Crystal  Symmetry  System  observed  Functional  Result
hafnium zirconium tin selenide Hf2ZrSnSe8  I-42m, no. 121  -  -  SevenNet-0+D3(BJ) (machine-learned potential)  average volume per atom 23.4 A^3/atom
indium lithium oxide InLiO  P4/mmm, no. 123  -  -  PW91  max. Γ phonon freq. (computed cell) 377.9 cm⁻¹
Ti5V2C2N5  R3m, no. 160  +3% biaxial strain in the (0001) plane  -  PBE  average volume per atom 9.9 A^3/atom
β-tridymite silica  -  -0.8% biaxial strain in the (10-10) plane  unstrained SiO2 (P63/mmc): volume 15.23 Å³/atom (diffraction)  r2SCAN  average volume per atom 16.8 A^3/atom
TlFeHfF7  Cmcm  -  -  PBE+U  maximum local spin moment 3.800 Bohr magnetons
tungsten rhenium sulfide WReS4  -  two-dimensional crystal, +2% uniaxial strain along a shortest lattice vector, other dimensions held  -  PBEsol  E_vac − EF 4.26 eV
trigonal selenium  -  -2% uniaxial strain along [0001]  -  optB88-vdW  electron effective mass 0.15 m₀
In5PAs4  R3m, no. 160  -  -  SevenNet-0+D3(BJ) (machine-learned potential)  Hill-averaged shear modulus GH 20.55 GPa; isotropic Young's modulus in the Voigt–Reuss–Hill (VRH) scheme 54.67 GPa; Poisson's ratio (Voigt–Reuss–Hill average) 0.330; calculated Vickers hardness (empirical relation) 3.103 GPa; longitudinal acoustic velocity (polycrystalline average) 3.869 km s⁻¹; aggregate shear-wave velocity VS 1.949 km s⁻¹
intermetallic Ag3AuCu2Sn2  Amm2, no. 38  at 5 GPa  -  LAK  average volume per atom 17.9 A^3/atom
yttrium scandium indium nitride YSc2In3N6  Cm, no. 8  +2.4% biaxial strain in the (001) plane  -  r2SCAN  theoretical Eg 1.64 eV
Ti2Sn3S5Se5  P3m1, no. 156  -  -  rev-vdW-DF2  average volume per atom 23.2 A^3/atom
Ga8P3As5  Amm2, no. 38  -  -  HSE06@PBE  theoretical smallest direct gap 1.725 eV